{"compound": "Ba2GeO14Si3Zn4", "space_group": "Pm", "method": "r²SCAN", "lattice constant a [Å]": 7.612, "lattice constant b [Å]": 6.648, "lattice constant c [Å]": 7.653, "density [g/cm³]": 4.429, "mean distance to the nearest neighbour [Å]": 1.783, "β of the conventional cell [°]": 117.4}
{"compound": "LiLuO2", "space_group": "I4_1/amd", "system": "-0.75% biaxial strain in the (110) plane", "lab value": "unstrained LiLuO2 (tetragonal, α-LiFeO2 type, I41/amd): a = 4.37, c = 9.95 Å (X-ray diffraction)", "method": "HSE06", "lattice constant a [Å]": 4.354, "lattice constant c [Å]": 10.09, "density [g/cm³]": 7.428, "mean distance to the nearest neighbour [Å]": 2.193, "shortest distance from Lu to its first shell of neighbours [Å]": 2.193, "longest distance from Lu to its first shell of neighbours [Å]": 2.258}
{"compound": "Cl6KNaPu", "space_group": "Cm", "system": "+2% biaxial strain in the (001) plane", "method": "PBEsol", "lattice constant a [Å]": 12.51, "lattice constant b [Å]": 7.366, "lattice constant c [Å]": 6.985, "density [g/cm³]": 3.243, "mean distance to the nearest neighbour [Å]": 2.648, "shortest distance from K to its first shell of neighbours [Å]": 3.006}
{"compound": "beta-SSn", "lab value": "SSn (Pnma): density = 5.08 g/cm³ (288 to 298 K)", "method": "r2SCAN+rVV10", "lattice constant a [Å]": 4.066, "lattice constant b [Å]": 11.56, "lattice constant c [Å]": 4.066, "density [g/cm³]": 5.238, "mean distance to the nearest neighbour [Å]": 2.575, "shortest distance from Sn to its first shell of neighbours [Å]": 2.575}
{"compound": "Al2TeO6", "space_group": "P-31m", "system": "-1.5% biaxial strain in the (11-20) plane", "method": "HSE06", "lattice constant a [Å]": 4.710, "lattice constant c [Å]": 4.163, "density [g/cm³]": 5.692, "mean distance to the nearest neighbour [Å]": 1.868, "shortest distance from Al to its first shell of neighbours [Å]": 1.861, "longest distance from Al to its first shell of neighbours [Å]": 1.891}
{"compound": "BNi2Rh4Ti2", "space_group": "I4/mmm", "system": "+1% uniaxial strain along [110]", "method": "r²SCAN", "lattice constant a [Å]": 5.565, "lattice constant c [Å]": 7.350, "density [g/cm³]": 9.273, "mean distance to the nearest neighbour [Å]": 2.135, "shortest distance from Ti to its first shell of neighbours [Å]": 2.683, "longest distance from Ti to its first shell of neighbours [Å]": 2.784}
{"compound": "Mn4Ni2PdRh", "space_group": "Cmmm", "system": "at 10 GPa", "method": "PBEsol", "lattice constant a [Å]": 5.044, "lattice constant b [Å]": 9.954, "lattice constant c [Å]": 3.542, "density [g/cm³]": 10.21, "mean distance to the nearest neighbour [Å]": 2.390, "mean distance from the Rh site to its 12 nearest neighbours [Å]": 2.525}
{"compound": "In2S8Zn5", "space_group": "I-4m2", "system": "-1.6% uniaxial strain along [110]", "method": "HSE06", "lattice constant a [Å]": 7.689, "lattice constant c [Å]": 11.07, "density [g/cm³]": 4.126, "mean distance to the nearest neighbour [Å]": 2.342, "shortest distance from S to its first shell of neighbours [Å]": 2.308, "longest distance from S to its first shell of neighbours [Å]": 2.507}
{"compound": "Cl4Sb4Se3Te", "space_group": "P3m1", "method": "HSE06+D3", "lattice constant a [Å]": 8.135, "lattice constant c [Å]": 6.309, "density [g/cm³]": 4.562, "mean distance to the nearest neighbour [Å]": 2.669, "shortest distance from Cl to its first shell of neighbours [Å]": 2.565, "longest distance from Cl to its first shell of neighbours [Å]": 3.115}
{"compound": "Ta3WC3", "space_group": "R3m", "method": "r²SCAN", "lattice constant a [Å]": 3.091, "lattice constant c [Å]": 30.59, "density [g/cm³]": 15.01, "mean distance to the nearest neighbour [Å]": 2.186}
{"compound": "Pd3S", "space_group": "Cmcm", "system": "-1% biaxial strain in the (010) plane", "lab value": "unstrained Pd3S (Ama2): density = 9.57 g/cm³ (single crystal, calculated from measured cell, X-ray)", "method": "r²SCAN", "lattice constant a [Å]": 7.285, "lattice constant b [Å]": 5.405, "lattice constant c [Å]": 6.343, "density [g/cm³]": 9.343, "mean distance to the nearest neighbour [Å]": 2.323, "shortest distance from Pd to its first shell of neighbours [Å]": 2.303}
{"compound": "TaPb2", "space_group": "Fddd", "system": "+3% uniaxial strain along [010]", "method": "r²SCAN", "lattice constant a [Å]": 5.786, "lattice constant b [Å]": 10.29, "lattice constant c [Å]": 19.72, "density [g/cm³]": 13.47, "mean distance to the nearest neighbour [Å]": 2.973, "shortest distance from Pb to its first shell of neighbours [Å]": 2.948}
{"compound": "Ir4LiMgSn4", "space_group": "Pmm2", "system": "-0.75% biaxial strain in the (001) plane", "method": "r²SCAN", "lattice constant a [Å]": 4.302, "lattice constant b [Å]": 4.387, "lattice constant c [Å]": 9.744, "density [g/cm³]": 11.51, "mean distance to the nearest neighbour [Å]": 2.668, "shortest distance from Mg to its first shell of neighbours [Å]": 2.743}
{"compound": "NbPt3", "space_group": "P2_1/m", "system": "at 5 GPa", "lab value": "NbPt3 (P21/m): b = 5.537 Å (on the paper's own axes)", "method": "r²SCAN", "lattice constant a [Å]": 4.870, "lattice constant b [Å]": 5.539, "lattice constant c [Å]": 9.292, "density [g/cm³]": 18.29, "mean distance to the nearest neighbour [Å]": 2.746, "shortest distance from Nb to its first shell of neighbours [Å]": 2.720}
{"compound": "LaMnO6Sb", "space_group": "P312", "method": "PBEsol", "lattice constant a [Å]": 5.122, "lattice constant c [Å]": 5.180, "density [g/cm³]": 5.807, "mean distance to the nearest neighbour [Å]": 1.971, "shortest distance from Mn to its first shell of neighbours [Å]": 1.901, "longest distance from Mn to its first shell of neighbours [Å]": 1.901}
{"compound": "AlCl6Ni", "space_group": "C2/m", "method": "r2SCAN+rVV10", "lattice constant a [Å]": 11.68, "lattice constant b [Å]": 10.28, "lattice constant c [Å]": 5.779, "density [g/cm³]": 2.922, "mean distance to the nearest neighbour [Å]": 2.258, "β of the conventional cell [°]": 102.1}
{"compound": "C4Cr4Mo2NbZr", "space_group": "I4mm", "system": "at 2.5 GPa", "method": "r²SCAN", "lattice constant a [Å]": 4.400, "lattice constant c [Å]": 14.13, "density [g/cm³]": 7.672, "mean distance to the nearest neighbour [Å]": 2.005, "shortest distance from Zr to its first shell of neighbours [Å]": 2.200, "longest distance from Zr to its first shell of neighbours [Å]": 2.228}
{"compound": "MoNiRuW", "space_group": "Pmm2", "system": "+0.8% uniaxial strain along [010]", "method": "r²SCAN", "lattice constant a [Å]": 2.747, "lattice constant b [Å]": 4.357, "lattice constant c [Å]": 4.674, "density [g/cm³]": 13.05, "mean distance to the nearest neighbour [Å]": 2.653, "shortest distance from W to its first shell of neighbours [Å]": 2.685}
{"compound": "Ag2HgSe2SiTe2", "space_group": "Fmm2", "method": "r²SCAN", "lattice constant a [Å]": 8.653, "lattice constant b [Å]": 8.779, "lattice constant c [Å]": 12.14, "density [g/cm³]": 6.178, "mean distance to the nearest neighbour [Å]": 2.501}
{"compound": "ScGe2SbTe5", "space_group": "P3m1", "system": "+2% biaxial strain in the (0001) plane", "method": "r2SCAN+rVV10", "lattice constant a [Å]": 4.289, "lattice constant c [Å]": 16.82, "density [g/cm³]": 5.888, "mean distance to the nearest neighbour [Å]": 2.944, "shortest distance from Sc to its first shell of neighbours [Å]": 2.895, "longest distance from Sc to its first shell of neighbours [Å]": 3.049}
{"compound": "Pt2Si4Zr3", "space_group": "C2/m", "method": "r²SCAN", "lattice constant a [Å]": 9.939, "lattice constant b [Å]": 4.045, "lattice constant c [Å]": 7.960, "density [g/cm³]": 8.555, "mean distance to the nearest neighbour [Å]": 2.500, "β of the conventional cell [°]": 109.7}
{"compound": "C11H17NO3", "space_group": "P1", "method": "r2SCAN+D3(BJ)", "lattice constant a [Å]": 5.795, "lattice constant b [Å]": 6.416, "lattice constant c [Å]": 8.274, "density [g/cm³]": 1.308, "mean distance to the nearest neighbour [Å]": 1.155}
{"compound": "Si3GeC2", "space_group": "Cmc21", "system": "+0.5% uniaxial strain along [100]", "method": "HSE06", "lattice constant a [Å]": 10.06, "lattice constant b [Å]": 5.756, "lattice constant c [Å]": 5.446, "density [g/cm³]": 3.808, "mean distance to the nearest neighbour [Å]": 1.987, "shortest distance from C to its first shell of neighbours [Å]": 1.915}
{"compound": "HfNO2Y", "space_group": "I2_12_12_1", "system": "at 20 GPa", "method": "HSE06", "lattice constant a [Å]": 5.525, "lattice constant b [Å]": 5.552, "lattice constant c [Å]": 7.721, "density [g/cm³]": 8.790, "mean distance to the nearest neighbour [Å]": 2.069, "shortest distance from Y to its first shell of neighbours [Å]": 2.191}